DFT results

GGA-PBE run on orthorhombic V₂BeAl₄Si (space group #25) finished: enthalpy of formation = -0.2 eV per atom
G0W0 with spin-orbit coupling run on triclinic ordered K₀.₅Na₀.₅SbS₂ (space group #2) finished: calculated electronic band gap = 2.2 eV
r²SCAN run on orthorhombic SrMgF₄ (space group #36) (remark: without LO-TO splitting) finished: top zone-centre optical mode = 518 cm-1
HSE06 run on triclinic Rb₂Li₂GeO₄ (space group #2) finished: ε(0) = 10
r²SCAN run on SD-Li₂PO₂N finished: d_h = 0.4 pC/N, minimum principal strain per unit electric field along the polar axis = -3.2 pC/N, maximum shear piezoelectric coefficient = 6.6 pC/N, maximum thickness-shear mode (TSM) coupling k² = 5.0 %
r²SCAN run on trigonal PbCl₂ (space group #164) finished: clamped-ion dielectric permittivity ε(∞) = 3.86 [lab value: PbCl2 (Pnma): electronic permittivity = 4.5 (square of refractive index)]
r2SCAN+rVV10 run on hexagonal NaI (space group #194) finished: calculated density = 3.12 g/cm3, E_compound − E_competing phases = 75 meV atom⁻¹, atomisation energy per atom = 2.69 eV per atom [lab value: NaI (Fm-3m): density = 3.668 g/cm³ (single crystal), cohesive energy = 2.6 eV per atom (from formation heats)]
r2SCAN+rVV10 run on rhombohedral MgZr₂CF₄ (space group #166) finished: calculated density = 5.10 g/cm3, E_compound − E_competing phases = 61 meV atom⁻¹, atomisation energy per atom = 6.08 eV per atom, Fermi-level density of states = 0.16 per eV per atom
r²SCAN run on orthorhombic RbNbB₂O₆ (space group #31) finished: d_h = 3.2 pC/N, minimum principal strain per unit electric field along the polar axis = -2.0 pC/N, maximum shear piezoelectric coefficient = 5.1 pC/N, maximum thickness-shear mode (TSM) coupling k² = 0.8 %
PBE, for the best-conducting or the mean polarisation run on tetragonal Sr₃Pt (space group #140), wavelength: 633, thickness: 10 finished: lowest plasmon energy ħω_p (highest-conductivity or averaged polarization) = 7.82 eV
r²SCAN run on orthorhombic LaGaO₃ finished: enthalpy of formation = -3.0 eV per atom
r2SCAN, of the electrons alone run on Li2Br3O2(ClO2) (space group P1) finished: Δn = 0.602, optical refractive index = 1.806
r²SCAN run on stillwellite-type PbBPO₅ finished: clamped-ion dielectric permittivity ε(∞) = 3.44, min. optical phonon freq. (Γ point) = -33 cm-1, ω_max(Γ) with LO–TO splitting = 1225 cm-1
r²SCAN run on cubic LiYTl₂ (space group #225) finished: resistivity ρ at 300 K = 21 uOhm cm
r²SCAN run on orthorhombic Ag₂S (space group #63) finished: calculated density = 6.73 g/cm3, E_compound − E_competing phases = -44 meV atom⁻¹ [lab value: Ag2S (P21/c): density = 7.326 g/cm³ (298 K)]
LDA run on gamma-MoC (space group #187) finished: R(58.4 nm) from TDDFT = 33.5 %, R(30.4 nm) from TDDFT = 2.06 %, TD-DFT optical penetration depth δ_p at λ = 58.4 nm = 5.1 nm, TD-DFT optical penetration depth δ_p at λ = 30.4 nm = 8.5 nm
r²SCAN run on tetragonal PaGeSb (space group #129) finished: atomic volume = 24 Å³ per atom
r²SCAN run on BaPtAl2 (space group Cmcm) finished: calculated electronic band gap = 0.0 eV
r2SCAN+rVV10 run on monoclinic SO₃ (space group #14) (remark: without LO-TO splitting) finished: top zone-centre optical mode = 1523 cm-1
GGA-PBEsol run on hexagonal WRePt (space group #187) finished: atomic volume = 15 Å³ per atom
HSE06 run on BaBr2Cl4 (space group I4/mmm) finished: calculated electronic band gap = 2.6 eV
r2SCANh run on hexagonal Zn₂Mo₃O₈ (space group #186) finished: calculated electronic band gap = 2.7 eV [lab value: band gap = 1.75 eV (polar hexagonal A2Mo3O8 (kamiokite type), single crystal, optical transmittance)]
Boltzmann equation in r2SCAN+rVV10 run on orthorhombic Ca₃UN₄ (space group #65), temperature: 300 finished: r2SCAN BTE lattice thermal conductivity at room temperature, averaged over x, y and z = 8.98 W m⁻¹ K⁻¹
r2SCAN+rVV10 run on monoclinic Si₂ClF₃ (space group #8) finished: calculated electronic band gap = 2.2 eV